Simulation summary

Q: What does r2SCAN meta-GGA give for Mg₃TeO₆ (R3)?
A: The average volume per atom is 10.6 Å³/atom.

Task: estimate the GGA-PBEsol result for Ti6Si2B (P-62m).
Answer: average volume per atom 14.3 Å³/atom
Measurements on it find a volume of 14.86 Å³/atom (diffraction).

Q: What does r2SCAN+rVV10 give for Sc₁₁Ni₄Cu₉ (P4/mmm)?
A: The average volume per atom is 15.8 Å³/atom.

Task: estimate the r2SCAN meta-GGA result for perovskite PbRuO₃ (Pnma).
Answer: average volume per atom 12.4 Å³/atom

Q: What does GGA-PBEsol give for SrNi₄Sn₂ (I4/mcm)?
A: The average volume per atom is 16.6 Å³/atom.

Q: What does r2SCAN meta-GGA give for L12 UIr₃?
A: The average volume per atom is 16.4 Å³/atom.
Experiment gives it a volume of 16.28 Å³/atom (diffraction).

Task: estimate the r2SCAN+rVV10 result for Al₈As₇N (C2) (spin polarisation off).
Answer: average volume per atom 20.6 Å³/atom

Task: estimate the r2SCAN meta-GGA result for LaCu₂Zn₉ (I4₁/amd).
Answer: average volume per atom 15.3 Å³/atom

Task: estimate the GGA-PBEsol result for Gd₃Pd₅ (Cmcm).
Answer: average volume per atom 19.4 Å³/atom

Q: What does r2SCAN meta-GGA give for La4Ag3Ga (C2/m) (no spin)?
A: The average volume per atom is 28.7 Å³/atom.

Q: What does r2SCAN meta-GGA give for Hg₁₅Cd₁₆IrO₁₆Se₁₆ (P1)?
A: The average volume per atom is 21.4 Å³/atom.

Task: estimate the r2SCAN meta-GGA result for CaWO4 (P2/c).
Answer: average volume per atom 12.7 Å³/atom
Experimentally, CaWO4 (I41/a) has a volume of 13.04 Å³/atom (298 K, diffraction).

Task: estimate the r2SCAN meta-GGA result for CdZn₂Te₃ (Cc).
Answer: average volume per atom 30.6 Å³/atom

Q: What does HSEsol give for Ag16Al16Te7Se24S (C2)?
A: The average volume per atom is 25.1 Å³/atom.

Task: estimate the r2SCAN+U result for Ba₈ZnNi₇F₃₂ (P1).
Answer: average volume per atom 14.6 Å³/atom

Q: What does r2SCAN+rVV10 give for LuNi₂Ge₂ (I4/mmm)?
A: The average volume per atom is 15.2 Å³/atom.

Q: What does r2SCAN meta-GGA give for Mg₇Si₈O₂₂(O₂) (C2/m)?
A: The average volume per atom is 11.6 Å³/atom.

Q: What does r2SCAN meta-GGA give for ZrAl (Fm-3m) (no spin)?
A: The average volume per atom is 21.6 Å³/atom.

Q: What does r2SCAN meta-GGA give for SmBi₃O₆ (P2₁/c)?
A: The average volume per atom is 17.5 Å³/atom.

Task: estimate the r2SCAN meta-GGA result for Cr₃CN (Cmcm).
Answer: average volume per atom 9.5 Å³/atom

Q: What does r2SCAN meta-GGA give for MnPtO₄ (P2₁/c)?
A: The average volume per atom is 9.9 Å³/atom.

Task: estimate the r2SCAN meta-GGA result for LiPt₇ (Fm3̄m).
Answer: average volume per atom 14.8 Å³/atom
When it is measured, the volume is 14.41 Å³/atom (diffraction).

Task: estimate the r2SCAN meta-GGA result for MnCoAs (Pnma).
Answer: average volume per atom 13.3 Å³/atom

Task: estimate the vdW-DF-cx result for Bi4GeS7 (C2/m).
Answer: average volume per atom 24.3 Å³/atom

Task: estimate the r2SCAN meta-GGA result for Hf2Ti3C4 (C2/m).
Answer: average volume per atom 12.4 Å³/atom

Q: What does r2SCAN meta-GGA give for ZnIn₂S₄ (I4̄)?
A: The average volume per atom is 24.2 Å³/atom.
Experiment gives ZnIn2S4 (R3m) a volume of 22.90 Å³/atom (diffraction).

Q: What does r2SCAN+U give for Li₂MnW₂O₈ (P1̄)?
A: The average volume per atom is 10.8 Å³/atom.

Q: What does r2SCAN+rVV10 give for Bi4B6O15 (C2/c)?
A: The average volume per atom is 10.2 Å³/atom.

Task: estimate the r2SCAN meta-GGA result for UMn (Fd-3m).
Answer: average volume per atom 16.7 Å³/atom

Q: What does r2SCAN meta-GGA give for Sc₄ZrN₄ (R3̄m)?
A: The average volume per atom is 13.1 Å³/atom.

Task: estimate the GGA-PBEsol result for Ni₄Nb₂O₉ (Pbcn).
Answer: average volume per atom 10.2 Å³/atom
Experimentally, it has a volume of 10.57 Å³/atom (diffraction).

Q: What does r2SCAN+rVV10 give for Ni₅SbSe₂ (I4/mmm)?
A: The average volume per atom is 15.2 Å³/atom.